Calculated properties

compound	space group	system	functional	remark	result	experimental value
ordered BiSbS1.5Te1.5	-	neutral bismuth monovacancy (VBi) in a sheet, 20-atom cell	PBEsol	doubtful	workfunction 5.37 eV	-
D022 NbAl3	I4/mmm	-	LDA	-	density of electronic states g(E) within roughly 0.4 eV on either side of the Fermi level 0.175 states/eV per atom	-
ordered Hf0.5Zr0.5STe	-	ultrathin sheet	r2SCAN	-	length of lattice vector a 3.852 angstrom; b-axis lattice constant 6.630 angstrom; height difference Δz between the highest and lowest atoms 3.643 angstrom	-
Zr6MoAg	C2/m	(100) surface, 4.7 Å film	HSE06	doubtful: it includes the strain energy of another functional's geometry	surface formation energy 1.51 J m⁻²	-
Pd14ZnAs	Amm2	Rh substituting for Pd (site 1 of 7), 1 in 28	PBEsol	-	substitution energy 0.51 eV	-
ScZrSnC	P63mc	(11-20) surface, 5.0 Å film	r2SCAN	-	average distance from each atom to its closest neighbor 2.390 angstrom; film thickness measured between the outermost atomic centers 3.173 angstrom; minimum atomic pair distance r_min 2.125 angstrom	-
MoAl5	P6322	-	PBEsol	-	length of lattice vector a 4.880 angstrom; c 8.818 angstrom	a = 4.912, c = 8.86 Å (diffraction)
NpFe2Si2	I4/mmm	-	PBEsol+SOC	-	density of electronic states g(E) within roughly 0.2 eV on either side of the Fermi level 1.622 states/eV per atom; maximum atom-resolved spin moment 2.551 μB; maximum absolute site-resolved orbital moment m_orb 2.929 μB	-
LiZrSe2 (10-10) surface	P-3m1	9.6 Å film	HSE06	-	density of electronic states g(E) within roughly 0.2 eV on either side of the Fermi level 0.224 states/eV per atom	-
CaPd6In6	C2/m	neutral palladium monovacancy (VPd) (site 1 of 2), 26-atom cell	WC	-	density of electronic states g(E) within roughly 0.4 eV on either side of the Fermi level 0.465 states/eV per atom	-
Ba2Cu3O5 (010) surface	Immm	3.9 Å film	PBEsol	-	density of electronic states g(E) within roughly 0.2 eV on either side of the Fermi level 0.258 states/eV per atom	-
Ba3AuGa	Fmmm	neutral gallium monovacancy (VGa), 30-atom cell, from the pure elements	HSE06	doubtful: it includes the strain energy of another functional's geometry	E_f 1.75 eV	-
V2Se3	Cm	substitutional titanium on the vanadium site (Ti_V) (site 2 of 3), 1 in 12	HSE06	doubtful: it includes the strain energy of another functional's geometry	substitution energy -10.17 eV	-
gamma-tellurium(IV) oxide	-	substitutional selenium on the oxygen site (SeO) (next to 1 Te), 1 in 16	SevenNet-0+D3(BJ) (machine-learned potential)	-	substitution energy 2.58 eV	-
Pd12Au3Sb	P4/mmm	neutral antimony on the palladium site (SbPd) (site 1 of 5), 32-atom cell, from the pure elements	PET-OMat-S (machine-learned potential)	-	E_f -1.28 eV	-
BaCoSeSO8	Cm	-	r2SCAN	-	crystallographic density Dx 4.200 g/cm³; average distance from each atom to its closest neighbor 1.695 angstrom; b-axis lattice constant 5.398 angstrom; S–neighbour distance averaged over the 4 closest atoms 1.479 angstrom; Se–neighbour distance averaged over the 4 closest atoms 1.657 angstrom	-